First-principles data

compound	space group	system	theory	remark	result	measured
YAG (YAG)	No. 230	-	r2SCAN	-	G_iso 113 GPa; polycrystalline Young's modulus E 283 GPa; isotropic transverse contraction ratio 0.248; second-order elastic constant C11 336 GPa; second-order elastic constant C12 113 GPa; second-order elastic constant C13 113 GPa	shear modulus = 113 GPa, Young's modulus = 280 GPa (garnet, 300 K), Poisson's ratio = 0.25 (garnet, single crystal, laser rod material), C11 = 333.5 GPa (garnet), C12 = 111.2 GPa (garnet, single crystal, 300 K)
Sn4As3	R-3m	-	RPBE	-	cell parameter a 4.188 Å; length of lattice vector c 37.346 Å	a = 4.09, c = 36.06 Å (laitakarite type)
monoclinic gallium oxide	-	-	revPBE	-	average volume per atom 11.2 Å³ per atom	volume = 10.44 Å³/atom (273 K, diffraction)
rock salt nickel oxide	-	-	PBE+D3	D3 may have made this false	long-wavelength transverse optical (TO) phonon frequency 345 cm⁻¹	zone-centre TO phonon = 401 cm⁻¹ (NaCl type)
Sc2Al	No. 194	-	HSE06	-	E_f -0.38 eV/atom	-
tetragonal CsPb2Br5	-	-	vdW-DF2	-	E_f -1.27 eV/atom	-
Cd4As2I3	No. 205	-	HSE06+D3	-	computed band gap 2.28 eV	-
AlVTe2O8	No. 14	-	vdW-DF3-opt2	-	E_f -1.99 eV/atom	-
beryl (Be3Al2Si6O18)	-	-	HSEsol	-	compression modulus 191 GPa	bulk modulus = 176 GPa (beryl, single crystal, 298 K, adiabatic)
Ba2GaSe4	No. 14	-	revTPSS	-	cell parameter a 13.287 Å; lattice parameter b 6.474 Å; length of lattice vector c 20.637 Å; angle β between lattice vectors a and c 104.05 deg	a = 13.239, b = 6.431, c = 20.643 Å (single crystal, single-crystal X-ray diffraction, on the paper's own axes)
Co3Al2Si3O12	No. 230	-	LAK	-	average volume per atom 9.5 Å³ per atom	volume = 9.40 Å³/atom (diffraction)
LiOH	P4/nmm	-	MS2	-	E_f -1.55 eV/atom	formation enthalpy = -487.23 kJ/mol, or -1.6833 eV/atom (298 K)
NaSi3BO8	P-1	-	AM05, Reuss's bound, as under hydrostatic pressure	-	compression modulus 60 GPa	bulk modulus = 68.7 GPa (triclinic feldspar, B ordered in T1o, high-pressure powder X-ray diffraction)
C15 ZrMo2	-	-	r2SCAN0	-	second-order elastic constant C33 284 GPa; second-order elastic constant C44 80.6 GPa; second-order elastic constant C66 80.6 GPa	-
A15 V3Sn	-	-	PBEsol	-	cell parameter a 4.899 Å	a = 4.99 Å (polycrystal, powder X-ray diffraction)
orthorhombic palladium diselenide	-	structure relaxed with r2SCAN+rVV10	HISS	-	computed smallest direct gap 1.55 eV	-
ω-tungsten diboride	-	-	LAK	-	average volume per atom 9.3 Å³ per atom	volume = 8.91 Å³/atom (diffraction)
KAg2SbS4	I-42m	-	PBEsol	-	E_f -0.37 eV/atom	-
C15 NbCo2	No. 227	-	revPBE	-	average volume per atom 12.9 Å³ per atom	volume = 12.95 Å³/atom (diffraction)
fergusonite lanthanum niobate	No. 15	-	PBE0	-	high-frequency dielectric constant 4.12	-
DyVO4	I41/amd	-	HSE06+D3	-	G_iso 56.1 GPa; polycrystalline Young's modulus E 150 GPa; isotropic transverse contraction ratio 0.335; second-order elastic constant C11 279 GPa; second-order elastic constant C12 52.7 GPa; second-order elastic constant C13 93.1 GPa	C11 = 242 GPa, C12 = 50 GPa (tetragonal I4_1/amd, 298 K, Brillouin scattering)
NaYbP2S6	No. 2	-	RPBE	-	E_f -0.75 eV/atom	-
KSb	No. 14	-	r2SCAN-L	-	computed band gap 0.85 eV	band gap = 0.9 eV
zinc blende cadmium selenide	No. 216	-	MS2	-	E_f -0.58 eV/atom	CdSe (P63mc): formation enthalpy = -136.1 kJ/mol, or -0.7053 eV/atom (298 K)
cubic indium oxide	-	-	revPBE+D3	of the electrons alone, at long wavelengths	RI 2.20; birefringence magnitude 0.000	refractive index = 2.1
V2CAs MAX phase	-	-	rVV10	-	longitudinal sound speed 7.19 km s⁻¹; transverse acoustic velocity 4.08 km s⁻¹; T_Debye 583 K	Debye temperature = 444 K (211 MAX phase, calorimetric)
delafossite PdCrO2	-	-	rev-vdW-DF2, Reuss's bound, as under hydrostatic pressure	-	compression modulus 159 GPa	-
MAX-phase Ti2GeC	-	-	r2SCAN+D4	-	longitudinal sound speed 7.57 km s⁻¹; transverse acoustic velocity 4.54 km s⁻¹; T_Debye 632 K	Debye temperature = 728 K (211 MAX phase, from elastic constants)
NaNO2 (sodium nitrite)	No. 44	-	RPBE	the highest polar mode's	long-wavelength transverse optical (TO) phonon frequency 1295 cm⁻¹	-
Ta2AlC MAX phase	P63/mmc	-	BLYP	-	compression modulus 178 GPa	bulk modulus = 251 GPa (by compression in a diamond-anvil cell)
chalcopyrite copper indium sulfide	-	-	LAK	-	E_f -0.74 eV/atom	formation enthalpy = -221.7 kJ/mol
CdCl2 (cadmium chloride)	No. 166	-	AM05	it relaxed far from the starting structure	cell parameter a 3.846 Å; length of lattice vector c 28.663 Å	a = 3.854 Å (CdCl2 type)